How well do first-principles methods describe BiHg4S2Cl5 (P21)?

Band gap. Calculations give 2.76 eV with r2SCAN+rVV10, 3.80 eV with DD-RSH-CAM, 3.26 eV with HSE06 and 3.31 eV with HSE06+D3. Measurements give 2.52 eV (powder, diffuse reflectance).